formula	symmetry	case	measured	theory	cell volume per atom [Å^3/atom]
cooperite (PtS)	-	-2.25% uniaxial strain along [001]	unstrained PtS (P42/mmc): volume = 18.36 Å³/atom (diffraction)	DFT (LDA)	18
BaAlGeH	P3m1	+2% biaxial strain in the (0001) plane	unstrained BaAlGeH (P3m1): volume = 21.32 Å³/atom (300 K, diffraction)	CHGNet 0.3.0+D3(BJ) (machine-learned potential)	21
AlB2-type NbB2	-	-	-	PET-MAD-S 1.6 (machine-learned potential)	9
Y2C	#166	+4.5% biaxial strain in the (0001) plane	unstrained Y2C (R-3m): volume = 22.71 Å³/atom (diffraction)	DFT (LDA)	23
w-BN	-	-	BN (F-43m): volume = 5.91 Å³/atom (diffraction)	PET-OMat-S (machine-learned potential)	6
HfWN	#156	-	-	DFT-r2SCAN	14
In	#139	+2.4% uniaxial strain along [100]	unstrained In (I4/mmm): volume = 26.02 Å³/atom (diffraction)	DFT-PBEsol	26
Co2ScSi2	#139	-	-	PET-OMAD-S (machine-learned potential)	13
B1 TlCl	-	-	TlCl (Pm-3m): volume = 29.68 Å³/atom (diffraction)	DFT-r2SCAN	33
zinc-blende AlAs	F-43m	+0.8% uniaxial strain along [001]	unstrained AlAs (F-43m): volume = 22.67 Å³/atom (diffraction)	PBE+D3	23
CdHgS2	#8	-	-	DFT-PBEsol	25
Zr2N2S	#164	+1% biaxial strain in the (0001) plane	unstrained Zr2N2S (P-3m1): volume = 14.43 Å³/atom (diffraction)	DFT-PBE	15
B11 ZrAg	-	+2.4% uniaxial strain along [110]	unstrained ZrAg (P4/nmm): volume = 19.85 Å³/atom (diffraction)	DFT-PBEsol	20
NaCl-type LiBr	-	-	volume = 20.81 Å³/atom (diffraction)	PET-OMAD-S (machine-learned potential)	20
Hf	Fm-3m	-	Hf (P63/mmc): volume = 22.35 Å³/atom (diffraction)	PET-OMAD-S (machine-learned potential)	22
zincblende InP	-	-1% biaxial strain in the (111) plane	unstrained InP (F-43m): volume = 25.03 Å³/atom (diffraction)	GFN1-xTB (tight binding)	26
Ca2N	#166	at 1 GPa	Ca2N (R-3m) at ambient pressure: volume = 24.02 Å³/atom (298 K, diffraction)	DFT-PBE	23
B2 ScAg	#221	+1% uniaxial strain along [001]	unstrained ScAg (Pm-3m): volume = 19.86 Å³/atom (diffraction)	DFT-PBEsol	19
InB3P4	#115	-	-	PET-OMat-S (machine-learned potential)	15
BaSi4	#139	-	-	MACE-MPA-0 (machine-learned potential)	22
Cu2ZnO3	#164	-	-	SevenNet-l3i5 (machine-learned potential)	10
B1 BaTe	-	-2% biaxial strain in the (001) plane	unstrained BaTe (Fm-3m): volume = 42.62 Å³/atom (diffraction)	DFT-r2SCAN	43
InAlP2	P-4m2	-	-	DFT-r2SCAN	23
C	#227	-	volume = 5.67 Å³/atom (293 K, diffraction)	PET-OMat-S (machine-learned potential)	6